Ti4InAlC2 (space group P-6m2)
functional: DFT (r2SCAN)
volume: 14.4 Å^3/atom

ZnAlBO4 (space group I-4, no. 82), +1.6% biaxial strain in (001), no Poisson relaxation
functional: DFT (PBEsol)
ΔE vs. the undeformed cell: 5.525 meV/atom
average in-plane stress (σ_xx + σ_yy)/2 (tensile > 0): 5.314 GPa

K2HgSnSe4 (space group I-42m)
functional: hybrid DFT (HSE06)
wavenumber of the lowest-lying optical phonon at the Brillouin zone centre (negative if imaginary): 38.76 cm⁻¹

hexagonal LiO (space group P63/mmc)
functional: PBE0
calculated minimum direct band gap: 5.125 eV
experiment: optical gap 3.0 eV (powder, 295 K, UV/Vis diffuse reflectance)

CeCoIrGe2 (space group I-4m2, no. 119)
functional: DFT (PBEsol)
volume: 16.7 Å^3/atom

In2SnPb (space group I-4m2, no. 119), under uniaxial strain of -2% in the [010] direction
functional: PET-OMAD-S (machine-learned potential)
remark: doubtful: it relaxed to a cell whose proportions differ from the given one's by over 8%
ΔE vs. the undeformed cell: 0.772 meV/atom
σ (uniaxial, tension positive): -0.485 GPa

CsSrCO3F (space group P-6m2)
functional: DFT (PBEsol)
second-order elastic constant C33: 85.84 GPa
second-order elastic constant C44: 15.65 GPa
VRH Poisson's ratio: 0.305
v_L (polycrystal): 4.284 km s⁻¹
polycrystalline shear wave velocity: 2.269 km s⁻¹
Debye temperature from elastic constants: 292.2 K

Ca2LaAgF8 (space group I4/mmm, no. 139)
functional: DFT (PBEsol)
m_e*: 0.62 m_0

PdCuAsS (space group P4/nmm)
functional: DFT (r2SCAN)
E_f: -0.12 eV per atom

W2CrS4Se2 (space group P3m1)
functional: hybrid DFT (HSE06)
calculated E_g: 1.08 eV

Zr2InS (space group R3m, no. 160)
functional: SOGGA11
calculated E_g: 0.00 eV

fct iron platinum
functional: DFT (PBEsol)
remark: without LO-TO splitting
highest-frequency Γ mode without LO–TO splitting: 240 cm⁻¹

Ga3Al2Bi3Sb2 (space group C2, no. 5), +2.4% isotropic strain within the (001) plane
functional: BEEF-vdW
ΔE vs. the undeformed cell: 7.630 meV/atom
average in-plane stress (σ_xx + σ_yy)/2 (tensile > 0): 1.581 GPa

LaAgSSe (space group R-3m, no. 166)
functional: MACE-MPA-0 (machine-learned potential)
remark: doubtful: the cell is unstable against strain in DFT
bulk modulus: 56 GPa

Pd5Sn7 (space group I4mm, no. 107)
functional: hybrid DFT (HSE06)
E_f: -0.52 eV per atom

ordered Sc0.5Al0.5N (space group C2/m, no. 12)
functional: DFT (PBEsol)
wavenumber of the lowest-lying optical phonon at the Brillouin zone centre (negative if imaginary): 210.4 cm⁻¹